| Formula | Symmetry | System | Theory | Remark | Result | measured |
|---|---|---|---|---|---|---|
| Nb2TaVN4 | P3m1 | P3m1-ordered, unlike-pair fraction 14% | PET-OMat-S (machine-learned potential) | - | volume 10.5 Å³/atom | - |
| cubic cesium lead tribromide | - | (001)-plane biaxial strain: +0.75% | HSE06@PBE | - | computed band gap 1.93 eV | - |
| Mo2Ti2C3 | R3m | (0001)-plane biaxial strain: +2% | PET-OMat-S (machine-learned potential) | - | energy relative to the unstrained cell 12.42 meV/atom; mean in-plane stress, positive in tension 8.302 GPa | - |
| L12 PbPt3 | - | - | DFT (PBEsol) | - | bulk modulus 205 GPa | - |
| MoW3GeSi7 | Cm | (001)-plane biaxial strain: -1.2% | PET-MAD-S 1.6 (machine-learned potential) | - | energy relative to the unstrained cell 5.655 meV/atom; mean in-plane stress, positive in tension -5.725 GPa | - |
| SnZrSr2O6 | Fm-3m | in the Ba2ZrSnO6 lattice | DFT (PBEsol) | - | computed band gap 3.75 eV | - |
| ScNi2 | Fd-3m | - | DFT (PBEsol) | - | density of states within about 0.2 eV of the Fermi level 0.715 states/eV per atom | - |
| delta′-niobium mononitride | - | - | DFT (PBEsol) | - | formation energy -1.55 eV/atom | NbN (phase not stated): formation enthalpy = -237.42 kJ/mol, or -1.2304 eV/atom (298 K) |
| Ga6ScYN8 | C2/m | - | HSEsol | - | computed band gap 0.93 eV | - |
| Zr2CaBaO6 | P4/mmm | in the BaSrZr2O6 lattice | MACE-MPA-0 (machine-learned potential) | - | lowest optical phonon at the zone centre (negative if imaginary) -140.6 cm⁻¹ | - |
| platinum monosilicide | P63/mmc | - | DFT (PBE) | doubtful: it includes the strain energy of another functional's geometry | energy relative to the Pnma structure 92.45 meV/atom | - |
| NiCuFe2 | R-3m | - | SevenNet-0 (machine-learned potential) | - | volume 11.2 Å³/atom | - |
| VW3S8 | Imm2 | -0.5% strain applied along the [100] axis | PBE+D3(BJ) | - | longest distance from W to its first shell of neighbours 2.408 Å; mean transverse strain 0.083 % | - |
| SnTiPb2O6 | Pmm2 | - | DFT (PBE) | doubtful | computed band gap 1.89 eV | - |
| ordered MoS0.25Te1.75 | Cm | (001)-plane biaxial strain: -2% | rev-vdW-DF2 | doubtful | energy relative to the unstrained cell 6.629 meV/atom | - |
| alpha-elemental iron | - | - | DFT (PBEsol) | - | volume 10.8 Å³/atom | volume = 11.76 Å³/atom (298 K, diffraction) |